Simulation summary

CsK2As (space group Fm-3m)
functional: DFT (PBEsol)
remark: without LO-TO splitting
highest zone-center phonon frequency: 117 cm⁻¹

LiZn2GaAl (space group I-4m2)
functional: r2SCAN meta-GGA
remark: without LO-TO splitting
highest zone-center phonon frequency: 272 cm⁻¹

3R-AgInO2
functional: BLYP
remark: without LO-TO splitting
highest zone-center phonon frequency: 550 cm⁻¹
observed: highest zone-centre phonon = 614 cm⁻¹ (3-layer polytype, powder, Raman)

Ba2MoO4 (space group I4/mmm)
functional: DFT (PBEsol)
remark: without LO-TO splitting
highest zone-center phonon frequency: 589 cm⁻¹

rutile SnO2 (space group P42/mnm), [110] axis strained uniaxially by -3%
functional: DFT (PBEsol)
remark: without LO-TO splitting
highest zone-center phonon frequency: 770 cm⁻¹
observed: unstrained SnO2 (rutile, P42/mnm): highest zone-centre phonon = 779.2 cm⁻¹ (powder, Raman)

WRu3Si4 (space group R3)
functional: r2SCAN meta-GGA
remark: without LO-TO splitting
highest zone-center phonon frequency: 434 cm⁻¹

Tl3BiSe4 (space group I4/mmm)
functional: r2SCAN meta-GGA
remark: without LO-TO splitting
highest zone-center phonon frequency: 125 cm⁻¹

ZrWSi (space group Pnma)
functional: DFT (PBEsol)
remark: without LO-TO splitting
highest zone-center phonon frequency: 405 cm⁻¹

VAu (space group P21/m)
functional: DFT (PBEsol)
remark: without LO-TO splitting
highest zone-center phonon frequency: 290 cm⁻¹

Mn2CoAl (space group F-43m), -1.5% biaxial strain in the (110) plane
functional: PET-OMat-S+D3(BJ) (machine-learned potential)
remark: without LO-TO splitting
highest zone-center phonon frequency: 402 cm⁻¹

La3AgAl3Ge2 (space group P-62m)
functional: DFT (PBEsol)
remark: without LO-TO splitting
highest zone-center phonon frequency: 258 cm⁻¹

ZnCu2SiS4 (space group Pmn21)
functional: HSE06 hybrid DFT
remark: without LO-TO splitting
highest zone-center phonon frequency: 531 cm⁻¹

LaMgPtGe2 (space group I-4m2)
functional: DFT (PBEsol)
remark: without LO-TO splitting
highest zone-center phonon frequency: 301 cm⁻¹

La2Ru2GeSi (space group P4mm), at 4 GPa
functional: r2SCAN meta-GGA
remark: without LO-TO splitting
highest zone-center phonon frequency: 352 cm⁻¹

AgAlSiS4 (space group I-4)
functional: PET-OMAD-S (machine-learned potential)
remark: without LO-TO splitting
highest zone-center phonon frequency: 508 cm⁻¹

NbIrTiAl (space group F-43m), constrained to the NbIrCuAl lattice
functional: PET-OMat-S (machine-learned potential)
remark: without LO-TO splitting
highest zone-center phonon frequency: 334 cm⁻¹

Ir2InPb (space group P4/mmm)
functional: HSE06 hybrid DFT
remark: without LO-TO splitting
highest zone-center phonon frequency: 176 cm⁻¹

CuPt4 (space group I4/m), +1.6% biaxial strain in the (001) plane, other dimensions held
functional: HSE06 hybrid DFT
remark: without LO-TO splitting
highest zone-center phonon frequency: 173 cm⁻¹

Nb5Zn (space group P-62m)
functional: PET-OMAD-S (machine-learned potential)
remark: without LO-TO splitting
highest zone-center phonon frequency: 210 cm⁻¹

LuSF (space group P4/nmm)
functional: GAM
remark: without LO-TO splitting
highest zone-center phonon frequency: 358 cm⁻¹

Li2ClI (space group I-42d)
functional: r2SCAN meta-GGA
remark: without LO-TO splitting
highest zone-center phonon frequency: 382 cm⁻¹

CuGePO (space group R3m)
functional: r2SCAN meta-GGA
remark: without LO-TO splitting
highest zone-center phonon frequency: 682 cm⁻¹

YAgAs (space group P63/mmc)
functional: r2SCAN meta-GGA
remark: without LO-TO splitting
highest zone-center phonon frequency: 208 cm⁻¹

L10 VPt, +1.5% biaxial strain parallel to (100)
functional: r2SCAN meta-GGA
remark: without LO-TO splitting
highest zone-center phonon frequency: 211 cm⁻¹